Compound  Space group  Case  Method  Remark  Result  measured
NaCl-type SrTe  -  -  r2SCAN+rVV10  -  average volume per atom 37 Å3/atom  -
Hf2 Ho6 N7  #225  -  DFT (r2SCAN)  -  formation energy -1.8 eV atom⁻¹  -
Cu2 Hg1 O4 Pd1  #5  -  DFT (r2SCAN)  -  formation energy -0.6 eV atom⁻¹  -
Be2 Li10 O7  #2  -  DFT-PBE  -  atomization energy per atom 4.38 eV atom⁻¹  -
Cs3 Pb4 Tl1  #63  -  DFT (r2SCAN)  -  magnetization M 0.0 μ_B/atom  -
La2Cu2O5  Pbam  -  DFT-PBE  -  max. atomic moment 0.32 Bohr magnetons; Js 0.00 T; energy of the lowest non-ferromagnetic order relative to the ferromagnetic state -18 meV per magnetic atom  -
Ba1 Fe1 O3  #160  transition: Curie  r2SCAN fit to orders  -  MFA Curie temperature from a fit to different magnetic orderings 1095 K; Weiss constant from a fit to ordered spin states -911 K; spin-wave bandwidth (total-energy mapping method) 139 meV  -
BiCdO2Cl  I4mm  -  hybrid DFT (HSE06)  -  calculated min. direct gap 2.97 eV  -
CrTe2  Fd-3m  -  DFT-PBE  -  D_calc 6.29 g/cm³; energy above the convex hull of competing phases 21 meV per atom; atomization energy per atom 3.15 eV atom⁻¹; density of states at the Fermi energy 0.63 per eV per atom  -
Fe1 Mn1 Se2  #164  -  DFT (r2SCAN)  -  formation energy -0.6 eV atom⁻¹  -
Ta2NiSi2  Immm  compare: mixture  PBE against the same mixture  -  PBE energy relative to the mixture of competing phases -21 meV per atom  -
Cl5 K2 Mn1  #123  transition: Néel  r2SCAN linear response, mean field  -  linear-response MFA antiferromagnetic transition temperature T_N 280 K  -
F4 K2 Zn1  #227  -  DFT (r2SCAN)  -  magnetization M 0.0 μ_B/atom  -
As4 Ge1 Te7  #164  -  hybrid DFT (HSE06)  -  calculated min. direct gap 0.51 eV  -
Ir1 Zr3  #121  -  DFT (r2SCAN)  -  average volume per atom 21 Å3/atom  volume 20.59 Å³/atom (diffraction)
Mo2 S3  #11  -  r2SCAN+D4  the magnetic order is undecided  magnetization M 0.0 μ_B/atom  -
low-temperature CrI₃  -  -  r2SCAN+rVV10  -  max. atomic moment 3.07 Bohr magnetons; Js 0.26 T; energy of the lowest non-ferromagnetic order relative to the ferromagnetic state 4 meV per magnetic atom  ordered moment 3 μB (for Cr, 4 K, neutron powder diffraction), saturation magnetisation 0.269 T (BiI3 type)
I10 Nb9 O18  #12  -  r2SCAN+rVV10  -  D_calc 4.78 g/cm³; energy above the convex hull of competing phases 27 meV per atom; atomization energy per atom 5.57 eV atom⁻¹  -
La1 N1 Ni2 Si2  #139  -  DFT (r2SCAN)  -  occupied Ni d-state mismatch relative to palladium 0.50 eV  -
MgSiTe3  C2/m  -  vdW-DF3-opt2  -  D_calc 4.32 g/cm³; energy above the convex hull of competing phases 76 meV per atom  -
quadruple perovskite EuCu₃Mn₄O₁₂  -  -  DFT (r2SCAN)  -  formation energy -1.8 eV atom⁻¹  -
Bi1 Ca1 Li1  #194  -  hybrid DFT (HSE06)  -  calculated band gap 0.7 eV  -
Cr1 F6 Fe1 Rb1  #119  -  r2SCAN+U  -  average volume per atom 14 Å3/atom  -
P1 Se1 Y1 Zn1  #186  -  r2SCAN+rVV10  -  D_calc 4.88 g/cm³; atomization energy per atom 4.40 eV atom⁻¹  -